When TaBiCs4Cl12 (space group R-3m) is calculated with DFT (PBE), the lattice constant a is 7.774 Å, the density is 3.323 g/cm³, the mean distance to the nearest neighbour is 2.770 Å, the shortest distance from Ta to its first shell of neighbours is 2.375 Å and the longest distance from Ta to its first shell of neighbours is 2.375 Å.
When MnInK2F6 (space group Fm-3m) is calculated with PBE+U, the largest spin moment on one atom is 4.610 μB.
When SnCuNi2 (space group P3m1) (-1.5% (0001) biaxial strain) is calculated with DFT (PBE), the computed band gap is 0.00 eV.
We ran CHGNet 0.3.0 (machine-learned potential) on BaSrHfTiO6 (space group P4/nmm) (-2.25% biaxial strain in the (001) plane) and found that its volume is 13.3 Å³/atom.
Experiment gives In5P3As2 (alloy, F-43m) a band gap of 0.93 eV (film, 4 K, photoluminescence). We ran DFT (PBEsol) on In5P3As2 (space group R3m) (remark: doubtful: the gap is so narrow that the bands may be crossed or inverted) and found that its computed band gap is 0.08 eV.
We ran DFT (PBEsol) on MnCdSeTe (space group R3m) (remark: not the ground state) and found that its volume is 29.0 Å³/atom.
When Ga0.5In0.5Sb (alloy, F-43m) is measured, the band gap is 0.43 eV. We ran HSE06 hybrid DFT on CuAu-ordered GaInSb2 and found that its computed band gap is 0.00 eV.
When HgZnTe2 (space group P3m1) is calculated with PET-MAD-S 1.6 (machine-learned potential), the formation energy is -0.38 eV/atom.
In experiments on ZnS (hexagonal (C6v)), the electron mass is 0.28 m_e (single crystal). We ran PBE+U on 8H-zinc sulfide and found that its mean electron effective mass is 0.19 m_e.
We ran PBE0@PBE on CsSrBr3 (cesium strontium bromide) (space group Pnma) (+2% (001) biaxial strain) and found that its computed band gap is 6.33 eV.
We ran PET-MAD-S 1.6 (machine-learned potential) on Cd2SeTe (space group P-4m2) (+3% (001) biaxial strain) (remark: without LO-TO splitting) and found that its highest zone-center phonon frequency is 156 cm-1.
When unstrained Cu5Sr (P6/mmm) is measured, a = 5.261, c = 4.058 Å (diffraction). When CaCu5-type Cu5Sr (-3% (0001) biaxial strain) is calculated with DFT (PBEsol), the lattice constant a is 5.026 Å, the lattice constant c is 4.073 Å, the density is 7.554 g/cm³, the mean distance to the nearest neighbour is 2.567 Å, the shortest distance from Sr to its first shell of neighbours is 2.902 Å and the longest distance from Sr to its first shell of neighbours is 3.235 Å.